Calculated properties

Task: estimate the DFT (PBEsol) result for Co<sub>2</sub>MoTi<sub>3</sub>Si<sub>3</sub> (space group Amm2, no. 38) (+1% (001) biaxial strain).
Answer: volume 13.5 Å³/atom

Q: What does DFT-LDA give for 1T-Nb2CS2 (space group P-3m1) (at 1.5 GPa)?
A: The volume is 15.0 Å³/atom.
When Nb2CS2 (P-3m1) at ambient pressure is measured, the volume is 15.82 Å³/atom (diffraction).

Q: What does r2SCAN meta-GGA give for CmPd<sub>3</sub> (space group Pm-3m, no. 221) (+3% uniaxial strain parallel to [110])?
A: The volume is 17.9 Å³/atom.

Q: What does DFT (PBEsol) give for AgRbBr<sub>3</sub> (space group I4/m, no. 87) (+1% uniaxial strain parallel to [100])?
A: The volume is 30.0 Å³/atom.

Task: estimate the r2SCAN meta-GGA result for Ga<sub>2</sub>InAuLa (space group Imm2, no. 44).
Answer: volume 22.2 Å³/atom

Q: What does r²SCAN+rVV10 give for IrPb<sub>6</sub>O (space group P-31m, no. 162)?
A: The volume is 26.0 Å³/atom.

Task: estimate the DFT (PBEsol) result for NiFeZr<sub>4</sub> (space group I422, no. 97).
Answer: volume 17.8 Å³/atom

Q: What does PBEsol+D3(BJ) give for NSe<sub>2</sub> (space group Im-3, no. 204)?
A: The volume is 19.5 Å³/atom.

Q: What does DFT (PBEsol) give for SnS (tin monosulfide) (space group Pm-3m, no. 221)?
A: The volume is 21.0 Å³/atom.
In experiments on SnS (Pnma), the volume is 24.54 Å³/atom (diffraction).

Task: estimate the r2SCAN meta-GGA result for TiSc<sub>2</sub>N<sub>3</sub> (space group Cmcm, no. 63).
Answer: volume 10.6 Å³/atom

Task: estimate the DFT (PBEsol) result for TaLaN<sub>2</sub>O (space group Fmmm, no. 69) (-0.75% (001) biaxial strain).
Answer: volume 12.8 Å³/atom

Task: estimate the LAK result for Ag (silver) (-1.5% (111) biaxial strain) (remark: doubtful: the k-mesh, or the interpolation on it, may be too coarse).
Answer: volume 19.0 Å³/atom
As measured, unstrained Ag (Fm-3m) has a volume of 17.06 Å³/atom (diffraction).

Q: What does DFT (PBEsol) give for CuPbAsS<sub>4</sub> (space group I-4, no. 82) (ordered, space group I-4, 33% unlike pairs)?
A: The volume is 22.2 Å³/atom.

Q: What does BLYP give for CuLaF<sub>6</sub> (space group R-3m, no. 166) (remark: doubtful)?
A: The volume is 12.8 Å³/atom.

Task: estimate the GAM result for PtIrRaO<sub>6</sub> (space group P-31c, no. 163) (remark: doubtful).
Answer: volume 16.4 Å³/atom

Q: What does DFT (PBEsol) give for Ti7Ni6 (space group R-3m)?
A: The volume is 13.2 Å³/atom.